orthorhombic Mo₃NiB₃ (space group Cmcm); r2SCAN meta-GGA; net moment: 0.00 μB per atom
orthorhombic Ca₃AuGe₃ (space group Pmmn); r2SCAN meta-GGA; volume: 24.3 Å³ per atom
tetragonal Ba₄Zr₃TiO₁₂ (space group P4/mmm); HSE06 hybrid DFT; calculated band gap: 3.37 eV
monoclinic SrTiGeO₅ (space group P2₁/c); phonons at Γ and the response to a field (r2SCAN); static permittivity, as AMSET was given it: 25.5; polar phonon's effective energy: 74 meV
stannite Cu2CdSiTe4 (space group I-42m), gap: own, wavelength: 1550, thickness: 500; r2SCAN with independent particles and r2SCANh's gap, at long wavelengths; long-wave refractive index by independent particles: 3.083; long-wave birefringence by independent particles: 0.094
tetragonal BaPd₈As₄ (space group I4/m); r2SCAN meta-GGA; calculated band gap: 0.00 eV
Cd5TeS4 (space group I-4m2); HSE06 hybrid DFT; volume: 27.3 Å³ per atom
monoclinic Gd₃SbO₃ (space group C2/m); HSE06 hybrid DFT; calculated band gap: 1.11 eV
tetragonal Mo₂Ga₅ (space group P4/mbm); r2SCAN meta-GGA; volume: 15.8 Å³ per atom
cubic ScZrRu₂ (space group Fm3̄m); r2SCAN meta-GGA; energy of formation: -0.71 eV per atom
realgar (As₄S₄); r2SCAN+rVV10; density: 3.55 g/cm³; energy above competing phases: -11 meV/atom; cohesive energy: 3.23 eV/atom [experimental value: density 3.48 g/cm³ (realgar, specific gravity)]
Sr4ZrN4 (space group P-1); r2SCAN+rVV10; lattice thermal conductivity along a at 300 K by the Boltzmann equation in r2SCAN: 2.75 W/(m K); lattice thermal conductivity along b at 300 K by the Boltzmann equation in r2SCAN: 2.99 W/(m K); lattice thermal conductivity along c at 300 K by the Boltzmann equation in r2SCAN: 2.86 W/(m K); free path beyond which half of the heat is carried at 300 K by the Boltzmann equation in r2SCAN: 30.2 nm; mean lattice thermal conductivity with one isotope of each element at 300 K by the Boltzmann equation in r2SCAN: 2.93 W/(m K); share of the heat-carrying phonons' scattering that is by four-phonon collisions at 300 K by the Boltzmann equation in r2SCAN: 9.3 %
orthorhombic ScHf₂Ga₃ (space group Amm2), (001) face; r2SCAN meta-GGA; surface energy: 1.29 J/m²
KGa3 (space group I-4m2); r2SCAN+rVV10; volume: 23.4 Å³ per atom [experimental value: volume 24.30 Å³/atom (diffraction)]
CuAl₅S₈ thiospinel; PBEsol, with the gap widened to HSE06's; electronic permittivity with the gap widened to HSE06's: 6.1; static permittivity with the gap widened to HSE06's: 10.3
rhombohedral Ba₂Hf₇O₁₆ (space group R3̄); PBE0; energy of formation: -3.54 eV per atom